Simulation summary

When CuH$_{2}$ (P4$_{2}$/mnm) is calculated with PBEsol, the DOS within ~0.2 eV of E$_{F}$ is 0.144 states/eV per atom.
When CuCs$_{2}$F$_{4}$ (I4/mmm) (on the lattice of Cs2AgF4) is calculated with PBE (remark: doubtful: the cells may be in different spin or electronic states, so their differences needn't come from the stated change), the DOS within ~0.2 eV of E$_{F}$ is 0.149 states/eV per atom.
We ran PBEsol on Nb$_{2}$Sc (P6$_{3}$/mmc) and found that its DOS within ~0.2 eV of E$_{F}$ is 1.168 states/eV per atom.
We ran r2SCAN+rVV10 on NbPBr (P$\bar{6}$m2) (remark: doubtful) and found that its DOS within ~0.2 eV of E$_{F}$ is 0.395 states/eV per atom.
We ran PBEsol on rock-salt LaS (Fm$\bar{3}$m) and found that its DOS within ~0.2 eV of E$_{F}$ is 0.542 states/eV per atom, its mean magnitude of the group velocity on the Fermi surface is 7.300 10⁵ m/s, its VRH shear modulus G is 43.56 GPa, its VRH Young's modulus is 112.6 GPa, its single-crystal elastic constant C11 is 220.6 GPa and its single-crystal elastic constant C12 is 25.21 GPa.
When cubic ZrN is calculated with PBE, the DOS within ~0.2 eV of E$_{F}$ is 0.342 states/eV per atom, the mean magnitude of the group velocity on the Fermi surface is 9.986 10⁵ m/s, the orientationally averaged unscreened plasma frequency is 8.714 eV and the direction-averaged ρλ is 6.690 10⁻¹⁶ Ω m². When ZrN (Fm-3m) is measured, the plasma energy is 7.35 eV (film, 295 K, Drude-Lorentz fit to published optical spectra).
When PtIr2Al6 (Pmmm) (+0.5% biaxial strain in the (001) plane) is calculated with PBE, the DOS within ~0.2 eV of E$_{F}$ is 0.403 states/eV per atom.
We ran AM05 on CoFe$_{7}$ (Im$\bar{3}$m) (+2% biaxial strain in the (001) plane) and found that its DOS within ~0.2 eV of E$_{F}$ is 0.760 states/eV per atom, its spin polarisation of the electronic states near the Fermi level is 21.13 % and its maximum atom-resolved spin moment is 2.474 μ_B.
When La$_{4}$Se$_{3}$ (R$\bar{3}$m) is calculated with PBE, the DOS within ~0.2 eV of E$_{F}$ is 0.936 states/eV per atom.
We ran PBE on CuAl$_{2}$Mo$_{2}$ (I4mm) and found that its DOS within ~0.2 eV of E$_{F}$ is 0.659 states/eV per atom.
We ran PBEsol on Mo5Ag2 (Fmmm) (-2.25% biaxial strain in the (001) plane, other dimensions held) and found that its DOS within ~0.2 eV of E$_{F}$ is 0.653 states/eV per atom, its strain energy E$_{s}$ is 30.43 meV/atom and its average in-plane stress (σ$_{xx}$ + σ$_{yy}$)/2 (tensile > 0) is -14.32 GPa.
We ran PBE on TiTa$_{2}$N$_{3}$ (P$\bar{6}$m2) (at 4 GPa) and found that its DOS within ~0.2 eV of E$_{F}$ is 0.460 states/eV per atom.